First-principles data

formula; symmetry; system; theory; remark; calculated band gap [eV]; experimental value
AlGa2B3N6; Cm; (010) surface, 8.6 Å film; HSE03; doubtful: the cells may differ in a second way, such as a distortion that only some of them made, so their differences needn't come from the stated change; 3.1; -
rock-salt TaC; Fm-3m; (110) surface, 9.4 Å film; optB88-vdW; -; 0.0; -
Cu2GaAlO4; Pnnm; (001) surface, 5.8 Å film; HSEsol; -; 2.6; bulk CuAl0.5Ga0.5O2 (alloy, R-3m): band gap = 2.84 eV (optical absorption)
In3Ga3Al2As8; Pm; -; HSE06@PBE; -; 1.0; -
As2In6NPSb2; Cm, monoclinic; -; HSE06+D3(BJ); -; 0.0; -
(0 1 0)-oriented Cd2Pb3Se5 surface; C2/m, monoclinic; film thickness 6.0 Å; PBEsol; -; 1.0; -
Na2O4W; Fd-3m, cubic; -; HSE06@PBE; -; 6.7; -
AlAsScV; Pmn21, orthorhombic; -; PBE; -; 0.0; -
Al2BIn3N6; P31m, trigonal; -; PBE; -; 0.8; -
(1 0 0)-oriented Ge2HfSi2Ti surface; C2, monoclinic; film thickness 6.6 Å; r2SCAN; -; 0.0; -
(1 0 0)-oriented GaInP2 surface; Pmn21, orthorhombic; film thickness 4.0 Å; PBEsol; -; 1.8; GaInP2 (phase not stated): band gap = 1.83 eV (p-type layer in tandem cell)
O8Sn3Zr; I-42m, tetragonal; -; PBE0; -; 4.2; -
(0 0 1)-oriented Cr3S4 surface; C2/m, monoclinic; film thickness 5.2 Å; PBEsol; not the ground state; 0.0; -
(1 1 0)-oriented rutile-type O2Si surface; -; film thickness 8.9 Å; PBE+D3(BJ); -; 3.6; bulk O2Si (P42/mnm): optical gap = 8.75 eV (single crystal, 290 K, optical absorption threshold)
HfO4Ti; -; (100) slab, film thickness ~12 Å, plane indexed on the ordered lattice, Se replacing the outermost O atoms; HSEsol; -; 2.3; -
(10-10)-oriented CdMg3Te6Zn2 surface; P31m, trigonal; film thickness 6.7 Å; PBEsol; -; 2.3; -